DFT results

PBE gives a boron dopant on a nitrogen site (B_N) (site 3 of 4) in Hf2Ti3CN4 [R3m] (8.33% B substitution) a lattice constant a of 3.130 Å, a lattice constant c of 38.00 Å, a mean distance from the doped site to its 6 nearest neighbours of 2.279 Å and a change in volume per atom of 1.250 %.

r2SCAN predicts that a phosphorus dopant on a carbon site (P_C) in Ge2SiC [Pmm2] (12.5% P substitution) (remark: doubtful: the cells may differ in a second way, such as a distortion that only some of them made, so their differences needn't come from the stated change) has a lattice constant a of 3.542 Å, a lattice constant b of 3.654 Å, a lattice constant c of 5.112 Å, a mean distance from the doped site to its 4 nearest neighbours of 2.402 Å and a change in volume per atom of 3.943 %.

PBE gives SiGe [Cm] a lattice constant a of 13.17 Å, a lattice constant b of 3.970 Å and a lattice constant c of 9.716 Å.

PBEsol gives an indium dopant on a germanium site (In_Ge) in WMoGeSi3 [P4mm] (1/4 substitution) a lattice constant a of 3.234 Å, a lattice constant c of 8.033 Å, a mean distance from the doped site to its 10 nearest neighbours of 2.731 Å and a change in volume per atom of 2.032 %.

PBEsol gives In2GaAl2As5 [R3m] a lattice constant a of 4.129 Å, a lattice constant c of 50.66 Å, a density of 4.849 g/cm³, a mean distance to the nearest neighbour of 2.499 Å and a shortest distance between two atoms of 2.449 Å.

rVV10 gives SnGeSe2 [Pmc21] a lattice constant a of 4.088 Å, a lattice constant b of 4.559 Å and a lattice constant c of 11.55 Å.

PBEsol predicts that NaMnP [P4/nmm] has a lattice constant a of 3.707 Å and a lattice constant c of 7.025 Å.

PBEsol predicts that Be2ZnCdO4 [Pm] has a lattice constant a of 4.715 Å, a lattice constant b of 2.937 Å and a lattice constant c of 5.664 Å.

PBE predicts that Cs2PdC2 [P-3m1] has a lattice constant a of 5.741 Å, a lattice constant c of 5.304 Å, a density of 4.346 g/cm³, a mean distance to the nearest neighbour of 2.257 Å and a shortest distance between two atoms of 1.272 Å. In experiments on Cs2PdC2 (P-3m1), a = 5.633 Å (X-ray powder diffraction).

r2SCAN gives an indium dopant on a ruthenium site (In_Ru) in pyrite-type ruthenium ditelluride (12.5% In substitution) a lattice constant a of 6.528 Å, a mean distance from the doped site to its 6 nearest neighbours of 2.894 Å and a change in volume per atom of 4.157 %.

PBEsol predicts that an antimony dopant on a molybdenum site (Sb_Mo) in VMoN2 [P-6m2] (1/8 substitution) has a lattice constant a of 2.797 Å, a lattice constant c of 11.05 Å, a mean distance from the doped site to its 6 nearest neighbours of 2.339 Å and a change in volume per atom of 2.648 %.

PBEsol predicts that B2 HfCo [Pm-3m] (remark: not the ground state) has a lattice constant a of 3.126 Å, a density of 12.91 g/cm³, a mean distance to the nearest neighbour of 2.707 Å and a shortest distance between two atoms of 2.707 Å. As measured, it has a = 3.164 Å (CsCl type).